Calculated properties

When Heusler ScCu$_2$In in Fm$\bar{3}$m is calculated with r2SCAN meta-GGA, the volume per atom is 16 Å³ per atom. In experiments on ScCu2In (Fm-3m), the volume is 16.09 Å³/atom (diffraction). We ran HSE06 hybrid DFT on Rb$_2$V$_2$Br$_5$Cl in Amm2 (remark: not the ground state) and found that its highest spin magnetic moment among all atomic sites is 2.641 Bohr magnetons.